First-principles data

According to LC-ωPBE, Te substituting for S (next to 3 Cd and 1 Mg) in MgCd4S5 in I-4 (20% Te) has a calculated widest band gap in the vicinity of the Fermi level of 6.945 eV and a calculated energy gap between occupied and unoccupied states of 6.945 eV. At the DFT-r2SCAN level, vanadium incorporated on the Bi sublattice in monoclinic Ba₂BiTaO₆ (substitution level 1/4) (remark: doubtful) shows a calculated widest band gap in the vicinity of the Fermi level of 0.968 eV. Experimentally, Ba2BiTaO6 (R-3) has a band gap of 3.2 eV (film, 40 nm, optical absorption). At the DFT-PBEsol level, Si incorporated on the As sublattice (Si(As)) in AlB₂PAs₂ in Imm2 (substitution level 1/18) shows a calculated widest band gap in the vicinity of the Fermi level of 0.325 eV and a calculated energy gap between occupied and unoccupied states of 0.000 eV. According to DFT-HSE06, Ga4P3Sb in I-42m has a calculated widest band gap in the vicinity of the Fermi level of 1.623 eV and a calculated energy gap between occupied and unoccupied states of 1.623 eV. According to HSE06+D3(BJ), a neutral Se-site vacancy (V(Se)) (site 7 of 7) in In₅Ga₃TeSe₇ in P3m1 (48-atom simulation cell) has a calculated widest band gap in the vicinity of the Fermi level of 0.604 eV and a calculated energy gap between occupied and unoccupied states of 0.604 eV. According to HSE06+D3(BJ), P substituting for As in Hg3As2Cl2 in P-1 (1 in 10) has a calculated widest band gap in the vicinity of the Fermi level of 1.191 eV and a calculated energy gap between occupied and unoccupied states of 1.191 eV. According to r2SCAN0, In2PAs in Pmm2 has a calculated widest band gap in the vicinity of the Fermi level of 1.737 eV and a calculated energy gap between occupied and unoccupied states of 1.737 eV. At the DD-RSH-CAM level, Hg incorporated on the In sublattice (Hg(In)) in ScInF₄ in C2/c (substitution level 1/6) (remark: doubtful: a hybrid seldom loses a moment, so this one has probably kept a false state from its start) shows a calculated widest band gap in the vicinity of the Fermi level of 2.799 eV, a calculated energy gap between occupied and unoccupied states of 0.000 eV, a total spin magnetic moment of the cell of 0.000 μB and a maximum atom-resolved spin moment of 0.000 μB. According to DFT-HSE06, P incorporated on the N sublattice (P(N)) in alpha-Zr₂N₂S (substitution level 1/12) has a calculated widest band gap in the vicinity of the Fermi level of 0.875 eV and a calculated energy gap between occupied and unoccupied states of 0.875 eV. Experiment gives Zr2N2S (P63/mmc) an optical gap of 2.9 eV (film, nanostructure, 99 nm, ellipsometry). According to DFT-HSE06, a neutral Li interstitial defect (Liᵢ) in PbCdZn₆Se₈ in P4̄2m (32-atom simulation cell) has a calculated widest band gap in the vicinity of the Fermi level of 0.894 eV and a calculated energy gap between occupied and unoccupied states of 0.000 eV. According to DFT-HSE06, Sn incorporated on the Cu sublattice (Sn(Cu)) in Cu₂SiS₃ in Cmc2₁ (substitution level 1/12) has a calculated widest band gap in the vicinity of the Fermi level of 0.854 eV, a calculated energy gap between occupied and unoccupied states of 0.854 eV, a total spin magnetic moment of the cell of 1 μB and a maximum atom-resolved spin moment of 0.209 μB. Measurements on undoped Cu2SiS3 (Cc) find a band gap of 2.56 eV (powder). At the DFT-HSE06 level, Ga₂Al₄N₃P₃ in P3m1 shows a calculated widest band gap in the vicinity of the Fermi level of 0.234 eV and a calculated energy gap between occupied and unoccupied states of 0.234 eV. According to DFT-PBEsol, Ga incorporated on the Be sublattice (Ga(Be)) in NaLiBe₂P₂ in P3̄m1 (substitution level 1/8) has a calculated widest band gap in the vicinity of the Fermi level of 1.183 eV and a calculated energy gap between occupied and unoccupied states of 0.000 eV. According to CAM-B3LYP, tetragonal perovskite PbTiO₃ has a calculated widest band gap in the vicinity of the Fermi level of 5.973 eV and a calculated energy gap between occupied and unoccupied states of 5.973 eV. At the DD-r2SCANH level, α-PbO2-type SnO₂ in Pbcn shows a calculated widest band gap in the vicinity of the Fermi level of 4.226 eV and a calculated energy gap between occupied and unoccupied states of 4.226 eV. Experimentally, SnO2 (Pbcn) has a band gap of 3.74 eV (film, optical transmission). According to DFT-r2SCAN, Sb incorporated on the Cu sublattice (Sb(Cu)) in chalcopyrite CuInTe₂ (substitution level 1/8) (remark: doubtful: the moment doesn't fit the electron count, so bands are partly filled on this k-mesh) has a calculated widest band gap in the vicinity of the Fermi level of 0.399 eV and a calculated energy gap between occupied and unoccupied states of 0.000 eV. As measured, undoped CuInTe2 (I-42d) has a band gap of 0.95 eV. According to DFT-HSE06, F incorporated on the O sublattice (F(O)) (site 1 of 4) in MgHfTi₂O₇ in C2 (substitution level 1/21) has a calculated widest band gap in the vicinity of the Fermi level of 3.595 eV, a calculated energy gap between occupied and unoccupied states of 1.907 eV, a total spin magnetic moment of the cell of 1 μB and a maximum atom-resolved spin moment of 0.668 μB. At the DFT-HSE06 level, B substituting for Ge in orthorhombic ZnGeN2 in Pna21 (1 in 8) shows a calculated widest band gap in the vicinity of the Fermi level of 3.344 eV and a calculated energy gap between occupied and unoccupied states of 0.000 eV. As measured, ZnGeN2 (Pna21) has a band gap of 3.4 eV (vapor-liquid-solid grown, photoluminescence). According to DFT-r2SCAN, H₂MnAsO₅ in C2/c (remark: not the ground state) has a calculated widest band gap in the vicinity of the Fermi level of 1.186 eV and a calculated energy gap between occupied and unoccupied states of 1.186 eV. According to DFT-HSE06, neutral antisite S on the W sublattice (S(W)) in a sheet of ordered W₀.₅Mo₀.₅S₂ (24-atom simulation cell) has a calculated widest band gap in the vicinity of the Fermi level of 0.682 eV and a calculated energy gap between occupied and unoccupied states of 0.682 eV. At the HISS level, Ge incorporated on the Ga sublattice (Ge(Ga)) (site 1 of 2) in GaAlB₂N₄ in P3m1 (doped with 25% germanium) shows a calculated widest band gap in the vicinity of the Fermi level of 1.148 eV, a calculated energy gap between occupied and unoccupied states of 1.107 eV, a total spin magnetic moment of the cell of 1 μB and a maximum atom-resolved spin moment of 0.211 μB. At the DFT-HSE06 level, a neutral O interstitial in NaSrGaF6 in P312 (27-atom cell) shows a calculated widest band gap in the vicinity of the Fermi level of 6.692 eV and a calculated energy gap between occupied and unoccupied states of 6.692 eV. According to HSE06+D3(BJ), ZrS₂ in P6₃mc has a calculated widest band gap in the vicinity of the Fermi level of 1.753 eV and a calculated energy gap between occupied and unoccupied states of 1.753 eV. Experimentally, ZrS2 (phase not stated) has a band gap of 1.68 eV (indirect). At the DFT-HSE06 level, Si incorporated on the Ga sublattice (Si(Ga)) in GaAl₃N₃P in Pm (substitution level 1/4) shows a calculated widest band gap in the vicinity of the Fermi level of 1.102 eV and a calculated energy gap between occupied and unoccupied states of 0.000 eV.